Computed values

At the PET-MAD-S 1.6 (machine-learned potential) level, TaNb₂Si₆ (I2₁2₁2₁) (ordering with I212121 symmetry, 67% of pairs unlike) shows a Hill-averaged shear modulus G_H of 143.9 GPa, a Hill Young's modulus E_H of 333.4 GPa, a highest zone-center phonon frequency of the computed cell of 391.2 cm^-1, an energy relative to the C222 ordering of 0.590 meV atom⁻¹, a Poisson's ratio (Hill) of 0.158 and a longitudinal wave speed c_L in a polycrystal of 7.189 km/s.
Measurements on SiC (P3m1) find a volume of 10.34 Å³/atom (diffraction). According to GFN1-xTB (tight binding), 15R-SiC has an atomic volume of 11.3 Å³/atom.
At the PET-OMat-S (machine-learned potential) level, Hf₅Ti₃Ta₆ (Pm) shows a Hill-averaged shear modulus G_H of 33.57 GPa, a Hill Young's modulus E_H of 92.66 GPa, a Poisson's ratio (Hill) of 0.380, a longitudinal wave speed c_L in a polycrystal of 3.667 km/s, a shear sound speed (polycrystalline) of 1.612 km/s and a θ_D from elastic constants of 201.4 K.
According to vdW-DF-cx, MgHfZnCd (Cm) has a density of electronic states g(E) within roughly 0.4 eV on either side of the Fermi level of 0.414 states/eV per atom.
According to r²SCAN+D3(BJ), C₂H₆Cl₅SeTa (Cmc2₁) has an atomic volume of 17.2 Å³/atom.
At the HSE06+D3(BJ) level, C₁₂H₈Br₂AuN₄ (P1̄) (remark: doubtful: it includes the strain energy of another functional's geometry) shows a ΔH_f of 0.08 eV atom⁻¹.
According to SevenNet-l3i5+D3(BJ) (machine-learned potential), GeSiO₄ (Fdd2) has an atomic volume of 15.1 Å³/atom.
According to HSE06, Zr₂VAl₃ (R3̄m) (AFM stacking of FM (0001) layers) has a density of electronic states g(E) within roughly 0.4 eV on either side of the Fermi level of 0.334 states/eV per atom and a highest spin moment of any atom of 2.431 μB.
According to MS1, TiCoCu4 (F-43m) has a net magnetization of 0.19 μB/atom.
At the PBEsol level, Mn3Pt4Ni4 (Immm) (-2.25% biaxial strain in the (001) plane) (remark: not the ground state; doubtful: the cells may be in different spin or electronic states, so their differences needn't come from the stated change) shows a DOS spin polarization near E_F of 29.80 %.
According to SevenNet-0 (machine-learned potential), VPd₂Au (P4/mmm) has a Hill-averaged shear modulus G_H of 49.13 GPa, a Hill Young's modulus E_H of 134.9 GPa, a second-order elastic constant C11 of 275.5 GPa, a second-order elastic constant C12 of 118.3 GPa, a second-order elastic constant C13 of 152.4 GPa and a second-order elastic constant C33 of 205.5 GPa.
At the MACE-MPA-0 (machine-learned potential) level, MnNi₂InN (P4/mmm) shows a second-order elastic constant C44 of 63.36 GPa, a Poisson's ratio (Hill) of 0.313, a longitudinal wave speed c_L in a polycrystal of 5.331 km/s, a shear sound speed (polycrystalline) of 2.783 km/s and a θ_D from elastic constants of 402.6 K.